Calculated properties

* ordered TiSi0.5Ge0.5 (C2/m): PBEsol (remark: without LO-TO splitting) top zone-centre optical mode 374 1/cm
* MnFe2 (P-3m1): MEAM (force field) (remark: without LO-TO splitting) top zone-centre optical mode 265 1/cm
* AlO3Sc (C2/m): rigid-ion Morse (force field) (remark: without LO-TO splitting) top zone-centre optical mode 867 1/cm
* Bi2Sb2SeTe5 (C2/m): SevenNet-0+D3(BJ) (machine-learned potential) (remark: without LO-TO splitting) top zone-centre optical mode 162 1/cm
* GeMoSi (I4mm): PBE (remark: without LO-TO splitting) top zone-centre optical mode 348 1/cm
* AsGaILi (R3m): MACE-MPA-0 (machine-learned potential) (remark: without LO-TO splitting) top zone-centre optical mode 377 1/cm
* Fe2CoPd (P4/mmm): PET-OMat-S (machine-learned potential) (remark: without LO-TO splitting) top zone-centre optical mode 244 1/cm
* ordered Mg0.5Zn0.5F2 (Cmmm): SevenNet-0 (machine-learned potential) (remark: without LO-TO splitting) top zone-centre optical mode 484 1/cm
* CrFeTe2 (P-3m1): SevenNet-l3i5 (machine-learned potential) (remark: without LO-TO splitting) top zone-centre optical mode 191 1/cm
* Pb4Pt (Ccce): PBEsol (remark: without LO-TO splitting) top zone-centre optical mode 119 1/cm
* HfN3TiZr (Imm2): MACE-MPA-0 (machine-learned potential) (remark: without LO-TO splitting) top zone-centre optical mode 520 1/cm
* GeN2Zn (R3m): PBE (remark: without LO-TO splitting) top zone-centre optical mode 760 1/cm; vs experiment: GeN2Zn (Pna21): highest zone-centre phonon = 785.9 cm⁻¹ (single crystal, polarized micro-Raman)
* Hf4CN3 (C2/m): PET-OMat-S (machine-learned potential) (remark: without LO-TO splitting) top zone-centre optical mode 617 1/cm
* CuInTe2 (C2/m): PBE (remark: without LO-TO splitting) top zone-centre optical mode 127 1/cm
* Rh3Co2Al5 (C2/m): SevenNet-0 (machine-learned potential) (remark: without LO-TO splitting) top zone-centre optical mode 304 1/cm
* CrN2Nb2W (P4mm): PET-OMat-S (machine-learned potential) (remark: without LO-TO splitting) top zone-centre optical mode 548 1/cm
* Si4VW (C2/m): PET-OMAD-S (machine-learned potential) (remark: without LO-TO splitting) top zone-centre optical mode 424 1/cm
* Fe2HfMoSb2 (R3m): PET-OMat-S (machine-learned potential) (remark: without LO-TO splitting) top zone-centre optical mode 307 1/cm
* AsGaInN (P3m1): PBEsol (remark: without LO-TO splitting) top zone-centre optical mode 539 1/cm
* YSc2N3 (I4/mmm): AM05 (remark: without LO-TO splitting) top zone-centre optical mode 590 1/cm
* Ge2HfSi2Ti (C2): PET-OMat-S (machine-learned potential) (remark: without LO-TO splitting) top zone-centre optical mode 347 1/cm
* CdHgSSe (P3m1): MACE-MPA-0 (machine-learned potential) (remark: without LO-TO splitting) top zone-centre optical mode 223 1/cm
* ordered AlAs0.5Sb0.5 (R3m): PET-MAD-S 1.6+D3(BJ) (machine-learned potential) (remark: without LO-TO splitting) top zone-centre optical mode 358 1/cm
* WMoC (P21212): PET-OMat-S (machine-learned potential) (remark: without LO-TO splitting) top zone-centre optical mode 712 1/cm
* Al2NbNi (I-4m2): PBE (remark: without LO-TO splitting) top zone-centre optical mode 361 1/cm
* CNNbTa (P3m1): PBEsol (remark: without LO-TO splitting) top zone-centre optical mode 737 1/cm
* ordered Hf0.5Zr0.5N (P4/mmm): SevenNet-0 (machine-learned potential) (remark: without LO-TO splitting) top zone-centre optical mode 370 1/cm
* Cd4MgSSe4 (Imm2): PBEsol (remark: without LO-TO splitting) top zone-centre optical mode 328 1/cm
* N2SiZn (R3m): PBE (remark: without LO-TO splitting) top zone-centre optical mode 985 1/cm
* Bi3S2SbTe4 (Cm): SevenNet-0+D3(BJ) (machine-learned potential) (remark: without LO-TO splitting) top zone-centre optical mode 218 1/cm
* N5Nb2Ta2Ti (C2/m): PBEsol (remark: without LO-TO splitting) top zone-centre optical mode 681 1/cm
* PdSi2Ti (Pmc21): PET-OMAD-S (machine-learned potential) (remark: without LO-TO splitting) top zone-centre optical mode 434 1/cm